formula; space group; case; theory; remark; computed lowest direct band-gap energy E_dir [eV]; lab value
delafossite ScCuO2; R-3m; sheared by +1.5% between the [11-20] and [1-100] axes; HSE06+D3(BJ)-ATM; -; 3.641; unstrained ScCuO2 (3-layer polytype, R-3m): optical gap = 3.88 eV (powder, UV-vis absorption spectra)
HfZr2TiO8; Pmm2; -; GW (G₀W₀@PBEsol); -; 3.954; -
marcasite-type RuAs2; -; uniaxially strained by +1% along [010]; WC; -; 0.754; -
In4GaAlN6; Cm; uniaxially strained by +2% along [001]; r2SCAN meta-GGA; -; 0.680; -
NaCl-type NaI; -; -; PBE+D3; -; 3.944; band gap = 5.9 eV
Hf2TiSiO8; I-4m2; uniaxially strained by -1.2% along [110]; HSE03; -; 5.263; -
Ga2O3; R3m; -; HSE06 hybrid DFT; -; 3.781; Ga2O3 (β, monoclinic, C2/m): smallest direct gap = 4.76 eV
WMoSe2Te2; P-6m2; uniaxially strained by +1.5% along [1-100]; HSE06@PBE; -; 1.094; -
BaSrPt2O6; P-6m2; -; HSE03; -; 3.422; -
CsRb3H2Br2; I4/mmm; -; HSE06@PBE; -; 3.898; -
GeWO5; I4mm; -; GLLB-SC; -; 3.951; -
2H-CuAlO2; P63/mmc; -; HSE06 hybrid DFT; -; 4.025; -
T-YTaO4; I41/a; -; LDA+U; -; 4.576; YTaO4 (C2/c): band gap = 5.0 eV (transmittance)
cubic La2O3; -; -; GGA-PBEsol; -; 3.587; La2O3 (C-form, Ia-3): optical gap = 5.6 eV (film, onset of strong absorption, UV absorption edge)
SnSSe; -; isolated sheet; GGA-PBE; -; 1.381; -
anatase-type ZrO2; -; uniaxially strained by +1.5% along [001]; WC; -; 4.180; unstrained ZrO2 (monoclinic, P21/c): smallest direct gap = 5.3 eV (electron energy loss spectroscopy)
ordered Ge0.5Si0.5O2; Cmmm; -; PBE+D3; -; 2.530; -
GeSi5N8; I-4; +3% biaxial strain in the (001) plane; GFN1-xTB (tight binding); -; 4.551; -
ordered Mg0.5Hg0.5Br2; P-4m2; -; LDA+SOC; -; 1.671; -
In2GaAs3; P3m1; +3% biaxial strain in the (0001) plane; WC; doubtful: the gap is so narrow that the bands may be crossed or inverted; 0.153; -
ordered Ge0.1Si0.9; Cm; uniaxially strained by +2% along [010]; HSE06@PBE; -; 1.473; -
ordered Hf0.5Ti0.5O2; P-4m2; -; DFT-LDA; -; 2.414; -
SnSiO4; P21; +3.6% uniaxial strain along [100], other dimensions held; HSE06@PBE; -; 4.444; -
HfSi2C3; P3m1; -; SCAN; -; 0.839; -